Formula & Symmetry & System & Method & Remark & Result & expt. \\
\hline
Ni4Al3Ge & Im-3m & - & LDA & - & bulk modulus 191 GPa & - \\
strontium aluminum carbide SrAl₂C₂ & P6₃/mmc & - & r²SCAN & - & bulk modulus 121 GPa & - \\
hafnium germanide HfGe & Fm3̄m & compare: mixture & RPBE & - & volume in RPBE 20.59 Å³ per atom; formation energy in RPBE -0.552 eV per atom & - \\
TiO2-II & Pbcn & - & r2SCAN+U & - & density 4.31 g/cm³; energy above competing phases 6 meV/atom & density = 4.37 g/cm³ (srilankite) \\
Ca2SeS & P-6m2 & - & r²SCAN & - & energy of formation -2.30 eV/atom & - \\
Ba2NiGe2 & Pbcm & - & r²SCAN & - & largest atomic moment 0.28 μB; magnetisation 0.00 T; size of the spin polarisation at Fermi level 0.00 %; lead of parallel spins over the best other order -7 meV per magnetic atom & - \\
AgTi3Te6 & P-31m & - & r²SCAN & - & density 6.13 g/cm³; energy above competing phases 35 meV/atom; cohesive energy 3.76 eV/atom; states at Fermi level 0.51 per eV per atom & - \\
Pd-Pt-In-Al compound Pd₇PtIn₂Al₂ & Pmm2 & - & r2SCAN+rVV10 & - & net moment 0.00 μB/atom & - \\
Heusler Co₂GeMn & - & - & r²SCAN & - & energy of formation -0.27 eV/atom & formation enthalpy = -126.4 kJ/mol (powder, 298 K, high-temperature direct synthesis calorimetry) \\
barium strontium carbide BaSrC₃ & P1̄ & nitrogen replacing carbon (N_C) & a hydrogen-like model (on r2SCAN+rVV10's band mass) & a hydrogen-like estimate & defect's deepest level, from the nearer band edge 0.02 eV; dopant donor level below the conduction-band bottom 0.02 eV & - \\
zirconium gallium nitride Zr₂GaN & P6₃/mmc & (213̄0) facet & r²SCAN & - & work function 3.00 eV & - \\
Rh-Sn compound Rh₇Sn & Fm3̄m & (110) facet & r²SCAN & - & work function 4.56 eV & - \\
C₂₆KS₁₄Ti₇ & P3 & - & r2SCAN+rVV10 & - & barrier to sliding 0.04 meV/Å²; barrier to sliding, at the harder gap if there are two 0.04 meV/Å² & - \\
europium zirconium nitride Eu₄ZrN₄ & R3̄m & (0001) facet & r²SCAN & - & surface energy 0.42 J/m2 & - \\
AcAsSe₄Sr₄(301̄) & P2₁/m & - & r2SCAN+rVV10 & - & surface energy 0.56 J/m2 & - \\
antimony trifluoride (SbF₃) & Ama2 & - & HSE06+D3 & - & calculated band gap 5.74 eV & optical gap = 4.3 eV (UV-vis-NIR absorption edge) \\
yttrium vanadium oxide YV₃O₉ & C2/c & - & HSE & - & calculated least direct gap 4.31 eV; calculated band gap with spin-orbit coupling 4.28 eV & - \\
eta-N₃Ta₂(101) & - & - & r²SCAN & - & work function 5.18 eV & - \\
Ta5B2C4 & P-6m2 & - & r²SCAN & - & net moment 0.00 μB/atom & - \\
As₇Ba₇CCu₄LaO₃₂ & Pm & - & r2SCAN+U & - & density 4.60 g/cm³; energy above competing phases 58 meV/atom & - \\
calcium gold antimonide CaAuSb & P6₃/mmc & - & r²SCAN & - & net moment 0.00 μB/atom & - \\
barium copper oxide BaCu₂O₄ & Imma & - & HSEsol & - & energy of formation -1.24 eV/atom & - \\
Ta-Ag compound Ta₃Ag & C2/m & (001) facet & r²SCAN & - & work function 3.89 eV & - \\
Sr3LaTi4O12 & Im-3 & (210) surface & r²SCAN & - & surface energy 1.56 J/m2 & - \\